Computed values

Crystal	Space group	System	Functional	Result	expt.
O2 Si1	C2/c	-	HISS	computed widest band gap in the vicinity of the Fermi level 8.728 eV; computed HOMO-LUMO gap 8.728 eV	O2 Si1 (amorphous): band gap = 8.9 eV (approximate)
Cs2CdPb	Cmcm	K substituting for Cs, 25% K	HSE06	computed widest band gap in the vicinity of the Fermi level 0.519 eV; computed HOMO-LUMO gap 0.519 eV	-
ilmenite-type MgGeO3	-	-	r²SCAN	computed widest band gap in the vicinity of the Fermi level 4.857 eV; computed HOMO-LUMO gap 4.857 eV	MgGeO3 (Pbca): optical gap = 5.68 eV (polycrystal, 295 K, diffuse reflectance)
Dion–Jacobson CsBiNb2O7	-	phosphorus at the oxygen position (P_{O}) (site 4 of 4), substituted fraction x = 1/28	LC-ωPBE	computed widest band gap in the vicinity of the Fermi level 6.455 eV; computed HOMO-LUMO gap 6.455 eV; net magnetic moment of the simulation cell (spin only) 1 Bohr magnetons; largest local magnetic moment (spin contribution) 0.344 Bohr magnetons	-
Ge1 H3 K1	Pm	antimony at the germanium position (Sb_{Ge}), substituted fraction x = 1/6	HSE06	computed widest band gap in the vicinity of the Fermi level 1.967 eV; computed HOMO-LUMO gap 0.936 eV; net magnetic moment of the simulation cell (spin only) 1 Bohr magnetons; largest local magnetic moment (spin contribution) 0.103 Bohr magnetons	-
Cd2HgZnS4	Pmm2	neutral Hg-on-Zn antisite, 32-atom cell	r²SCAN	computed widest band gap in the vicinity of the Fermi level 1.043 eV; computed HOMO-LUMO gap 1.043 eV	-
Ga1 In5 Se5 Te1	-	neutral tellurium antisite on the selenium site (Te_{Se}) (site 2 of 5) in a sheet, 36-atom host supercell	HSE12	computed widest band gap in the vicinity of the Fermi level 2.579 eV; computed HOMO-LUMO gap 2.579 eV	-
MgCd3Te4	Amm2	Bi substituting for Cd (site 1 of 2), 8.33% Bi	B1WC	computed widest band gap in the vicinity of the Fermi level 0.955 eV; computed HOMO-LUMO gap 0.493 eV; net magnetic moment of the simulation cell (spin only) 0.997 Bohr magnetons; largest local magnetic moment (spin contribution) 0.302 Bohr magnetons	-
Al3 Ga2 P4 Sb1	Imm2	sulfur at the phosphorus position (S_{P}) (site 3 of 4), substituted fraction x = 1/12	HSE06	computed widest band gap in the vicinity of the Fermi level 1.129 eV; computed HOMO-LUMO gap 0.000 eV	-
Cu3VS3Se	R3m	Br substituting for S, 1 in 12	r2SCAN+rVV10	computed widest band gap in the vicinity of the Fermi level 0.398 eV; computed HOMO-LUMO gap 0.398 eV	-
Cd1 Mg1 S1 Se1	Pmc2_1	phosphorus at the sulfur position (P_{S}), substituted fraction x = 1/8	HSE06	computed widest band gap in the vicinity of the Fermi level 1.361 eV; computed HOMO-LUMO gap 1.102 eV; net magnetic moment of the simulation cell (spin only) 1 Bohr magnetons; largest local magnetic moment (spin contribution) 0.465 Bohr magnetons	-
Br6 Cr1 Cs2 K1	Fm-3m	-	HSE06	computed widest band gap in the vicinity of the Fermi level 3.123 eV; computed HOMO-LUMO gap 3.123 eV; largest local magnetic moment (spin contribution) 2.977 Bohr magnetons	-
WMo2Te6	P-6m2	neutral Te vacancy (site 3 of 3), 36-atom cell	HSE06	computed widest band gap in the vicinity of the Fermi level 0.548 eV; computed HOMO-LUMO gap 0.548 eV	-
As4 Ba3 P2 Sr3	P-62m	-	HSE06	computed widest band gap in the vicinity of the Fermi level 0.956 eV; computed HOMO-LUMO gap 0.956 eV	-
Al1 Ga3 Sb4	Pm	indium at the aluminum position (In_{Al}), substituted fraction x = 1/4	r2SCANh	computed widest band gap in the vicinity of the Fermi level 0.823 eV; computed HOMO-LUMO gap 0.823 eV	-
Ge3 N8 Si3	P-6	neutral interstitial silicon (Si_{i}), 28-atom host supercell	GW (G0W0@r2SCAN)	computed widest band gap in the vicinity of the Fermi level 2.866 eV; computed HOMO-LUMO gap 1.466 eV	-